First-principles data

* NiS [Fm-3m]: DFT (PBEsol) C44 30.49 GPa, Poisson's ratio ν_H in the Hill approximation 0.347, longitudinal sound speed in the polycrystalline material 6.195 km/s, speed of sound (shear waves, polycrystal) 2.997 km/s, elastic-constant Debye temperature T_D 431.0 K; vs observed: NiS (P63/mmc): Debye temperature 373 K (calorimetric, low-temperature heat capacity)
* K4PtNiH4 [P4/mmm]: DFT (PBEsol) C44 7.44 GPa
* Ba4CaO5 [I4/mmm]: SevenNet-0 (machine-learned potential) C44 27.91 GPa
* HoIr2Sn2 [I4/mmm]: MACE-MPA-0 (machine-learned potential) C44 37.90 GPa
* W [Im-3m]: DFT (PBEsol) C44 152.1 GPa, Poisson's ratio ν_H in the Hill approximation 0.293, longitudinal sound speed in the polycrystalline material 5.254 km/s, speed of sound (shear waves, polycrystal) 2.844 km/s, elastic-constant Debye temperature T_D 377.3 K; vs observed: C44 151.5 GPa (single crystal), Poisson's ratio 0.29 (soft), longitudinal speed of sound 5.41 km/s (bulk (plate) velocity, drawn), transverse speed of sound 2887 m/s (293 K), Debye temperature 400 K (calorimetric, low-temperature limit)
* RuRhGa2 [Fm-3m]: DFT (PBEsol) C44 106.4 GPa, Poisson's ratio ν_H in the Hill approximation 0.295, longitudinal sound speed in the polycrystalline material 5.838 km/s, speed of sound (shear waves, polycrystal) 3.149 km/s, elastic-constant Debye temperature T_D 441.1 K
* TiHf2C2N [P3m1]: MACE-MPA-0 (machine-learned potential) C44 178.6 GPa, Poisson's ratio ν_H in the Hill approximation 0.218, longitudinal sound speed in the polycrystalline material 6.957 km/s, speed of sound (shear waves, polycrystal) 4.179 km/s, elastic-constant Debye temperature T_D 608.3 K
* Sn2GeSi [P-4m2]: PET-MAD-S 1.6 (machine-learned potential) C44 32.08 GPa, Poisson's ratio ν_H in the Hill approximation 0.305, Vickers hardness H_V from an empirical formula 3.666 GPa, longitudinal sound speed in the polycrystalline material 4.165 km/s, speed of sound (shear waves, polycrystal) 2.207 km/s, elastic-constant Debye temperature T_D 241.4 K
* CrMoN2 [P3m1]: PET-OMat-S (machine-learned potential) C44 192.7 GPa
* In4TeSe2S [P3m1]: SevenNet-l3i5+D3(BJ) (machine-learned potential) C44 7.29 GPa
* MgZnSc4O8 [F-43m]: DFT (PBE) C44 89.41 GPa, Poisson's ratio ν_H in the Hill approximation 0.282, longitudinal sound speed in the polycrystalline material 7.976 km/s, speed of sound (shear waves, polycrystal) 4.393 km/s, elastic-constant Debye temperature T_D 632.3 K
* Sr2ZrRuO6 [P4/mmm]: SevenNet-l3i5 (machine-learned potential) C44 60.47 GPa, Poisson's ratio ν_H in the Hill approximation 0.301, longitudinal sound speed in the polycrystalline material 6.899 km/s, speed of sound (shear waves, polycrystal) 3.683 km/s, elastic-constant Debye temperature T_D 512.6 K
* B1 HfN: DFT (PBE) C44 115.2 GPa, Poisson's ratio ν_H in the Hill approximation 0.260, longitudinal sound speed in the polycrystalline material 5.941 km/s, speed of sound (shear waves, polycrystal) 3.384 km/s, elastic-constant Debye temperature T_D 492.3 K; vs observed: C44 150 GPa (295 K, neutron scattering), Poisson's ratio 0.28 (sound velocity), Debye temperature 421 K (B1, calorimetric, computed per mole of metal atoms only, low-temperature specific heat)
* Hf4AlN3 [P6_3/mmc]: PET-OMat-S (machine-learned potential) C44 127.1 GPa
* Al3Ti2 [R-3m]: SevenNet-l3i5 (machine-learned potential) C44 16.92 GPa, Poisson's ratio ν_H in the Hill approximation 0.426, longitudinal sound speed in the polycrystalline material 5.201 km/s, speed of sound (shear waves, polycrystal) 1.869 km/s, elastic-constant Debye temperature T_D 246.5 K
* B2 NiAl [Pm-3m]: DFT-LDA C44 134.8 GPa, Poisson's ratio ν_H in the Hill approximation 0.298, longitudinal sound speed in the polycrystalline material 6.849 km/s, speed of sound (shear waves, polycrystal) 3.673 km/s, elastic-constant Debye temperature T_D 543.3 K; vs observed: C44 112.1 GPa (single crystal), Poisson's ratio 0.31 (single crystal, aggregate average of measured single-crystal constants)